Crystal & Space group & System & Method & Result & expt. \\
\hline
ThPd & Pnma & +0.5% biaxial strain in the (001) plane & r²SCAN & lattice parameter a 7.344 Å; cell length b 4.597 Å; cell parameter along the c axis 5.801 Å; crystallographic density D$_{x}$ 11.48 g/cm³; average nearest-neighbor distance 2.983 Å; minimum first-shell coordination distance d$_{min}$ of Th 3.010 Å & ThPd (Pnma): a = 7.249, b = 4.571, c = 5.856 Å (diffraction, on the paper's own axes) \\
InGaAlP$_{3}$ & Cm & under biaxial strain of +0.8% in the (100) plane & r²SCAN & lattice parameter a 13.11 Å; cell length b 3.989 Å; cell parameter along the c axis 5.657 Å; crystallographic density D$_{x}$ 3.789 g/cm³; average nearest-neighbor distance 2.395 Å; minimum first-shell coordination distance d$_{min}$ of P 2.364 Å & - \\
AlB$_{5}$P$_{6}$ & Amm2 & - & PBE+D3(BJ) & lattice parameter a 6.809 Å; cell length b 3.276 Å; cell parameter along the c axis 17.49 Å; crystallographic density D$_{x}$ 2.271 g/cm³; average nearest-neighbor distance 1.881 Å & - \\
ordered Sn$_{0.1}$Ge$_{0.9}$ & Imm2 & - & PBE & lattice parameter a 4.140 Å; cell length b 20.70 Å; cell parameter along the c axis 5.855 Å; crystallographic density D$_{x}$ 5.112 g/cm³; average nearest-neighbor distance 2.513 Å & - \\